Calculated properties

* Ba3CaO4 [#221]: GGA-PBEsol bulk elastic modulus 83 GPa
* CsK3Mg2Pb2 [#6]: PET-OMat-S (machine-learned potential) bulk elastic modulus 10 GPa
* CoSi2Ta2 [#71]: PET-OMat-S (machine-learned potential) bulk elastic modulus 220 GPa
* GeMgTa [#129]: PET-OMat-S (machine-learned potential) bulk elastic modulus 95 GPa
* ZnHg3S2TeSe [Imm2]: Stillinger-Weber (force field) bulk elastic modulus 62 GPa
* Ta2WGe3Si3 [C2]: PET-MAD-S 1.6 (machine-learned potential) bulk elastic modulus 162 GPa
* cubic perovskite strontium ferrate(IV): PET-OMat-S (machine-learned potential) bulk elastic modulus 128 GPa; vs observed: bulk modulus = 146 GPa
* InZr2 [#194]: GGA-PBEsol bulk elastic modulus 108 GPa
* Ag8TiZr [#12]: GGA-PBEsol (remark: doubtful: it relaxed to a cell whose proportions differ from the given one's by over 8%) bulk elastic modulus 123 GPa
* BaIrO2PtS4 [#5]: SevenNet-0 (machine-learned potential) bulk elastic modulus 38 GPa
* CdSe4Zn [#14]: MACE-MPA-0 (machine-learned potential) bulk elastic modulus 53 GPa
* Y6NiSiGe [P-6]: MACE-MPA-0 (machine-learned potential) bulk elastic modulus 59 GPa
* Si4Ta3Zr2 [#14]: MACE-MPA-0 (machine-learned potential) bulk elastic modulus 193 GPa
* Al2CaMgPt2 [#164]: MACE-MPA-0 (machine-learned potential) bulk elastic modulus 66 GPa
* Ga5MoSc2 [#107]: PET-OMAD-S (machine-learned potential) bulk elastic modulus 107 GPa
* InCu7O4 [C2/m]: GGA-PBEsol bulk elastic modulus 89 GPa
* Pt3Si6Ti [#156]: MACE-MPA-0 (machine-learned potential) bulk elastic modulus 137 GPa
* SSb2Te2 [#10]: PET-OMAD-S+D3(BJ) (machine-learned potential) bulk elastic modulus 46 GPa
* Au3CuLi16 [#87]: MACE-MPA-0 (machine-learned potential) bulk elastic modulus 26 GPa
* CGe3Si4 [#8]: r²SCAN bulk elastic modulus 99 GPa
* Al3Co5Fe4 [#44]: EAM (force field) bulk elastic modulus 169 GPa
* CdGa7Mg [#44]: GGA-PBEsol bulk elastic modulus 58 GPa
* AlAsGaSb [#160]: GGA-PBEsol bulk elastic modulus 60 GPa
* AgIn2PSe2 [#119]: GGA-PBEsol bulk elastic modulus 58 GPa
* LiSe2TlZn [#12]: MACE-MPA-0 (machine-learned potential) bulk elastic modulus 21 GPa
* CoGeIrMn [#216]: HSE bulk elastic modulus 182 GPa
* F6Mn2Sr [#12]: CHGNet 0.3.0 (machine-learned potential) (remark: not the ground state) bulk elastic modulus 39 GPa
* MgNb2S4 [#58]: MACE-MPA-0 (machine-learned potential) bulk elastic modulus 89 GPa
* HfMoZnZr [#99]: GGA-PBEsol bulk elastic modulus 132 GPa
* BrCuI2 [#11]: GGA-PBEsol bulk elastic modulus 17 GPa
* W2P3 [C2/m]: GGA-PBEsol bulk elastic modulus 160 GPa
* AuCu2PdSn2 [#74]: PET-OMat-S (machine-learned potential) bulk elastic modulus 92 GPa